Calculated properties

| formula | space group | case | method | result | measured |
|---|---|---|---|---|---|
| chalcopyrite CuAlS2 | I-42d | +6.75% shear strain between [100] and [001] | HSE06 hybrid DFT | computed smallest direct gap 3.066 eV; hole mass (harmonic mean over directions) 0.772 m_e; energy relative to the unstrained cell 13.32 meV/atom; shear stress 3.390 GPa | unstrained CuAlS2 (I-42d): hole mass = 1.1 m_e (single crystal, heavy holes, topmost valence band V1, from exciton translation mass 1.0-1.3, exciton reflectivity analysis); unstrained CuAlS2 (chalcopyrite, I-42d): band gap = 3.49 eV (300 K, direct, electroreflectance) |
| NOClF<sub>4</sub> | I4cm | at 1 GPa | HSE06+D3 | computed smallest direct gap 3.743 eV | - |
| ordered Hf<sub>0.5</sub>Ti<sub>0.5</sub>S<sub>1.5</sub>Se<sub>0.5</sub> | Pm | +1.5% biaxial strain in the (100) plane | HSE12 | computed smallest direct gap 1.377 eV | - |
| Na2GeBr3Cl2I | Cm | - | HSE06 hybrid DFT | computed smallest direct gap 1.951 eV | - |
| ordered Si<sub>0.5</sub>Sn<sub>0.5</sub> | P3m1 | - | revTPSS | computed smallest direct gap 0.387 eV | - |
| Pb<sub>2</sub>SnZnS<sub>4</sub> | Pm | at 8 GPa | r²SCANh | computed smallest direct gap 1.835 eV | - |
| chalcopyrite ZnGeAs2 | I-42d | +3% biaxial strain in the (100) plane | PBEsol0 | computed smallest direct gap 1.061 eV | unstrained ZnGeAs2 (chalcopyrite, I-42d): band gap = 1.15 eV (300 K) |
| AuAlO<sub>2</sub> | Pna2<sub>1</sub> | on the lattice of AgAlO2 | TM | computed smallest direct gap 1.243 eV | - |
| C<sub>5</sub>H<sub>5</sub>BrNO<sub>4</sub>Re | P-1 | - | rVV10 | computed smallest direct gap 3.027 eV | - |
| C<sub>4</sub>H<sub>12</sub>F<sub>4</sub>O<sub>2</sub>S<sub>2</sub>Pb<sub>2</sub> | P-1 | at 4.5 GPa | DD-RSH-CAM | computed smallest direct gap 6.828 eV | - |
| RbCd<sub>2</sub>Zn<sub>2</sub>As<sub>3</sub> | P-4m2 | on the lattice of RbMg2Zn2As3 | DFT (PBEsol) | computed smallest direct gap 0.288 eV | - |
| Sc<sub>2</sub>In<sub>3</sub>AlN<sub>6</sub> | P3m1 | +3.6% biaxial strain in the (0001) plane | DFT (PBEsol) | computed smallest direct gap 1.309 eV | - |
| wurtzite-derived BeSiN<sub>2</sub> | - | -1.5% biaxial strain in the (010) plane | HSE06 hybrid DFT | computed smallest direct gap 6.713 eV; hole mass (harmonic mean over directions) 0.721 m_e; energy relative to the unstrained cell 7.010 meV/atom; mean in-plane stress, positive in tension -8.904 GPa | - |
| ordered Ba<sub>1.5</sub>Ca<sub>0.5</sub>PbO<sub>4</sub> | P-3m1 | - | HLE17 | computed smallest direct gap 2.501 eV | - |
| ordered MgS<sub>0.2</sub>Se<sub>0.2</sub>Te<sub>0.6</sub> | R3m | -1.2% uniaxial strain along [1-100] | TM | computed smallest direct gap 1.855 eV | - |
| Cs<sub>2</sub>CaMn<sub>2</sub>Te<sub>4</sub> | C2/m | - | HSE06 hybrid DFT | computed smallest direct gap 2.933 eV; largest spin moment on one atom 4.436 μB | - |
| ScIn<sub>3</sub>C<sub>3</sub> | P6<sub>3</sub>/mmc | on the lattice of ScGa3C3 | evGW0@r²SCAN | computed smallest direct gap 1.352 eV | - |
| bcc Ar | Im-3m | - | HSE06+D3 | computed smallest direct gap 10.16 eV | Ar (solid, Fm-3m): band gap = 14.3 eV (solid, not at room temperature) |
| BiSb3S2Se2Te2 | Pm | -2.4% uniaxial strain along [100] | HSE06+D3 | computed smallest direct gap 0.686 eV; energy relative to the unstrained cell 3.327 meV/atom; uniaxial stress, positive in tension -1.530 GPa | - |
| K<sub>2</sub>NaTiOF<sub>5</sub> | I4mm | - | DD-PBE0 | computed smallest direct gap 9.054 eV | - |
| C<sub>18</sub>H<sub>8</sub>N<sub>4</sub>O<sub>2</sub> | C2/m | - | PBE0 | computed smallest direct gap 3.553 eV | - |
| Al2AsBi | I-42d | - | BEEF-vdW | computed smallest direct gap 0.738 eV | - |
| C<sub>6</sub>H<sub>4</sub>BrNO | P2<sub>1</sub> | - | HSE06+D3(BJ) | computed smallest direct gap 2.223 eV | - |
| orthorhombic PbO | - | - | DD-RSH-CAM | computed smallest direct gap 3.564 eV | PbO (P4/nmm): smallest direct gap = 2.84 eV (300 K, optical absorption) |